Computed values

At the hybrid DFT (HSE06) level, trigonal SnSiO$_{4}$ [No. 164] shows a theoretical VBM–CBM gap of 3.6 eV.
According to DFT-PBE, MoTiS4 [Cmmm] has an average DOS within approximately ±0.2 eV of the Fermi level of 0.733 states/eV per atom.
According to DFT-PBE, α-LiSiNO (-2.4% [010] uniaxial strain) has a longest N–X distance (X = first-shell neighbor) of 1.775 Å and a mean ε$_{trans}$ of 0.392 %.
At the DFT (LDA) level, orthorhombic Fe$_{3}$Pd [No. 65] (remark: doubtful: it includes the strain energy of another functional's geometry) shows a heat of formation of 0.2 eV per atom.
According to SevenNet-0 (machine-learned potential), orthorhombic TiLi$_{8}$GeO$_{8}$ [No. 38] has an incompressibility of 78 GPa.
At the DFT (r2SCAN) level, monoclinic Cu$_{2}$AgNi [No. 11] (-3% biaxial (010) strain at constant perpendicular cell length) shows an average DOS within approximately ±0.2 eV of the Fermi level of 0.436 states/eV per atom.
Experiment gives Ga7Te10 (R32) a volume of 31.10 Å³/atom (diffraction). At the MACE-MPA-0 (machine-learned potential) level, rhombohedral Ga$_{7}$Te$_{10}$ [No. 155] shows a V/N of 34 Å³/atom.
According to DFT-PBEsol, monoclinic AlGaN$_{2}$ [No. 8] (Cm chemical order, 44% hetero-pairs) has a V/N of 11 Å³/atom.